When Y2O3 (Ia-3) is measured, the highest zone-centre phonon is 592 cm⁻¹ (powder, Raman).
Task: estimate the r²SCAN result for cubic Y<sub>2</sub>O<sub>3</sub> (window: 120 400).
Answer: position of the strongest Raman peak between 120 and 400 cm⁻¹ 375 1/cm, Raman efficiency of the most intense line between 120 and 400 cm⁻¹ 140.6 10⁻⁹ per cm and steradian, total Raman dS/dΩ (non-LO modes, 120–400 cm⁻¹) 176.2 10⁻⁹ per cm and steradian, integrated intensity of the strongest Raman peak between 120 and 400 cm⁻¹ relative to the whole spectrum 69 % and highest Γ-point phonon frequency without LO–TO splitting 592 1/cm

Task: estimate the HSE result for Lu2Ti2O7 in C2/m.
Answer: volume per atom 14.2 Å³/atom

Q: What does r²SCAN give for the (11-2) surface of Lu3O4F in C2/c (remark: perhaps lowered by a distortion)?
A: The γ<sub>surf</sub> is 0.80 J/m2.

Task: estimate the HSEsol result for Al2 Li4 Nb4 O25 Ti5 in P1, no. 1.
Answer: calculated smallest direct gap 4.06 eV, density 4.02 g cm⁻³ and decomposition energy ΔE<sub>d</sub> (compound minus competing phases) 84 meV atom⁻¹

Task: estimate the r2SCAN+U result for monoclinic wolframite-type CuWO4 in P2/c.
Answer: net spin moment 0.00 Bohr magnetons per atom

Task: estimate the HSE result for Co3InSnS2 in R-3m.
Answer: calculated band gap E<sub>g</sub> 0.72 eV

In experiments on ZrSi (FeB type, Pnma), the formation enthalpy is -37 kcal/mol (298 K).
Task: estimate the r²SCAN result for β-ZrSi in Cmcm, no. 63.
Answer: ΔE<sub>f</sub> -0.98 eV per atom

Task: estimate the a learned potential, Reuss's bound at 300 K, on a structure that the potential relaxed and DFT didn't result for Al6 Cd1 Sb8 Si1 in P-42m, no. 111.
Answer: MLIP-predicted bulk modulus (Reuss average) at 300 K 56.7 GPa

Q: What does HSE give for C9 Si10 in C222, no. 21?
A: The calculated smallest direct gap is 2.43 eV.

Q: What does phonons at Γ and the response to a field (r2SCAN) give for Ag2 Al1 In1 Te4 in I-4, no. 82 (temperature: 900, bands: hse06, carriers: electrons, doping: 19)?
A: The total (electronic + ionic) dielectric constant passed to AMSET is 10.8 and the effective polar-mode energy E<sub>po</sub> is 21 meV.

Q: What does Meep, on r2SCAN with the gap of HSE06 give for Sc2SnTe3Se in R3m?
A: The extinction ratio of the wire-grid polariser at a wavelength of 365 nm is 41.6 dB and the transmittance of the wire-grid polariser at a wavelength of 365 nm is 62 %.

Task: estimate the r²SCAN result for Nb1 W2 in I4/mmm, no. 139.
Answer: G-modulus 121 GPa and elastic modulus 316 GPa

Task: estimate the r²SCAN result for Cr2 Mg6 S9 in P-31m, no. 162.
Answer: G-modulus 53 GPa and elastic modulus 130 GPa

Task: estimate the r²SCAN result for Co1 Fe5 Mn1 V1 in C2/m, no. 12.
Answer: G-modulus 87 GPa and elastic modulus 220 GPa

Q: What does HSE give for Be1 Cd3 Se4 in P-43m, no. 215?
A: The HSE06 hole complexity factor is 2.1, the hole mass m<sub>h</sub> along the lowest-mass direction with the HSE06 hybrid functional is 1.18 m₀, the HSE06 hole effective mass along the heaviest direction is 1.18 m₀, the smallest HSE06 direct gap between the top two valence bands near the band edge is 0.00 eV, the assured valence-band Fermi surface complexity factor N<sub>v</sub>*K* from HSE06 is 2.1 and the assured m*<sub>DOS</sub>,h (HSE06) is 1.92 m₀.

Task: estimate the r²SCAN result for Eu3Cu2In9 in Immm.
Answer: density 7.82 g cm⁻³, decomposition energy ΔE<sub>d</sub> (compound minus competing phases) 55 meV atom⁻¹, cohesion energy 2.96 eV per atom and DOS at E<sub>F</sub> 0.38 per eV per atom